Calculated properties

Task: estimate the PET-MAD-S 1.6 (machine-learned potential) result for WC-type HfS (P-6m2).
Answer: formation energy -1.71 eV/atom

Task: estimate the GW (G0W0@PBE) result for ordered CuGa0.5In0.5O2 (P-3m1, trigonal).
Answer: theoretical smallest direct gap 2.275 eV

Q: What does GGA-PBEsol give for WSSe (Pm, monoclinic) (-3.6% biaxial strain in the (001) plane, other dimensions held)?
A: The theoretical smallest direct gap is 0.866 eV.
Experiment gives WSSe (alloy, P63/mmc) an optical gap of 1.77 eV (1 layer, micro-photoluminescence peak).

Task: estimate the HSE06 result for cadmium thiogermanate (Cc, monoclinic).
Answer: theoretical band gap 2.51 eV
In the lab, Cd4GeS6 (Cc) shows a band gap of 2.52 eV.